Simulation summary

HfZrO4 (space group I4_1/a), +1% uniaxial deformation along [001] by GGA-PBE -> strain energy 0.716 meV/atom, σ (uniaxial, tension positive) 2.391 GPa
TaNbMo2Co8 (space group P3m1), +2% uniaxial strain along [1-100] by GGA-PBEsol -> average volume per atom 12 Å^3/atom
GaS (space group Fm-3m) by GGA-PBE -> calculated density 4.620 g/cm³, average distance from each atom to its closest neighbor 2.635 Å, lattice parameter a 5.270 Å, average S-site bond length (6 nearest neighbors) 2.635 Å; vs experimental value: GaS (hexagonal (lamellar), P63/mmc): density = 3.86 g/cm³
A15 V3Ga (space group Pm-3n), -1% biaxial strain in the (001) plane by PET-OMat-S (machine-learned potential) -> strain energy -0.052 meV/atom, average in-plane stress (tensile positive) -0.123 GPa
Ag5CuGe2 (space group Pmm2), same cell size and shape as Ag5CuSn2 by PW91 -> calculated band-gap energy 0.0 eV
MgZn3Se4 (space group Pm-3m) by GGA-PBE (remark: without LO-TO splitting) -> highest optical phonon frequency at Γ 252 1/cm
MgCdSSe (space group P3m1), +2.4% uniaxial deformation along [11-20] by GGA-PBEsol -> average Poisson strain -0.902 %
MnSnSe3 (space group R3), FM state by RPBE -> magnetic moment 0.7 μ_B/atom
W2Mo2S7Te (space group P3m1) by GFN1-xTB (tight binding) -> bulk elastic modulus 65 GPa
Ni (space group Fm-3m) by GGA-PBEsol -> average volume per atom 10 Å^3/atom; vs experimental value: volume = 10.94 Å³/atom (293 K, diffraction)
WC-type MoC by r²SCAN -> DOS at EF 0.193 states/eV per atom, mean magnitude of the group velocity on the Fermi surface 5.885 10⁵ m/s
Pb2TeS (space group R-3m), same cell size and shape as In2TeS by GGA-PBE -> calculated band-gap energy 0.4 eV
PbZrO2Se (space group P4/mmm) by LDA -> calculated smallest direct gap 1.071 eV
Al2PAs (space group R3m) by RPBE -> hole eff. mass (directional harmonic avg.) 0.279 m_e, G_VRH 42.88 GPa, polycrystalline Young's modulus (Hill) 107.0 GPa, C11 135.4 GPa, C12 42.59 GPa
PdSeS (space group P21/c), -1% uniaxial strain along [001] by r2SCAN+rVV10 -> wavenumber of the lowest-lying optical phonon at the Brillouin zone centre (negative if imaginary) 26.62 1/cm
2H-SiGe by PET-OMat-S (machine-learned potential) -> vt (polycrystal) 3.692 km/s, Debye temperature from elastic wave velocities 433.8 K
fluorite-type PtAl2 (space group Fm-3m) by PET-OMat-S (machine-learned potential) -> average volume per atom 18 Å^3/atom; vs experimental value: volume = 17.20 Å³/atom (diffraction)
cubic Heusler Mn3Ga, +1% isotropic strain within the (001) plane by SevenNet-l3i5 (machine-learned potential) (remark: not the ground state) -> average volume per atom 12 Å^3/atom
K4SbVO6 (space group P3) by GGA-PBE -> ΔHf -1.7 eV atom⁻¹
Cu4In3GaO8 (space group P-3m1) by MACE-MPA-0 (machine-learned potential) -> average volume per atom 14 Å^3/atom
ZrPdS4 (space group P2/m), -1.2% isotropic strain within the (100) plane by rVV10 -> lattice parameter a 5.728 Å, lattice parameter b 3.626 Å, lattice parameter c 5.972 Å, calculated density 4.365 g/cm³, average distance from each atom to its closest neighbor 2.487 Å, minimum first-shell coordination distance d_min of Pd 2.457 Å
NaSr2NbS6 (space group Fm-3m) by SevenNet-l3i5 (machine-learned potential) -> ΔHf -1.0 eV atom⁻¹
CuAl3 (space group P4/mmm) by GGA-PBE -> wavenumber of the lowest-lying optical phonon at the Brillouin zone centre (negative if imaginary) 115.4 1/cm
InB4Ge (space group Pmmm) by MACE-MPA-0 (machine-learned potential) -> ΔHf 0.5 eV atom⁻¹